DFT results

[r2SCAN] CoIr9Ru2 (P4/mmm): lattice constant a = 3.823 Å, lattice constant c = 11.45 Å, density = 19.75 g/cm³, mean distance to the nearest neighbour = 2.688 Å, shortest distance from Co to its first shell of neighbours = 2.689 Å, longest distance from Co to its first shell of neighbours = 2.703 Å
[PBEsol] Ag2EuSi2 (I4/mmm): lattice constant a = 4.209 Å, lattice constant c = 10.51 Å, density = 7.563 g/cm³, mean distance to the nearest neighbour = 2.588 Å, shortest distance from Eu to its first shell of neighbours = 3.191 Å, longest distance from Eu to its first shell of neighbours = 3.366 Å; vs lab value: a = 4.17, c = 11.14 Å (diffraction)
[r2SCAN] Cu3O6Sc (Cmmm), uniaxial [010] strain of -0.5%: lattice constant a = 6.731 Å, lattice constant b = 9.530 Å, lattice constant c = 3.177 Å, density = 5.405 g/cm³, mean distance to the nearest neighbour = 1.893 Å, shortest distance from Cu to its first shell of neighbours = 1.815 Å
[PBEsol] GeSeU (I4/mmm), uniaxial [001] strain of +1.5%: lattice constant a = 3.896 Å, lattice constant c = 16.29 Å, density = 10.46 g/cm³, mean distance to the nearest neighbour = 2.818 Å, shortest distance from Se to its first shell of neighbours = 2.849 Å, longest distance from Se to its first shell of neighbours = 2.944 Å; vs lab value: unstrained GeSeU (UGeTe type, I4/mmm): a = 3.932, c = 16.966 Å; unstrained GeSeU (phase not stated): density 9.86 g/cm³ (tetragonal, calculated from lattice parameters)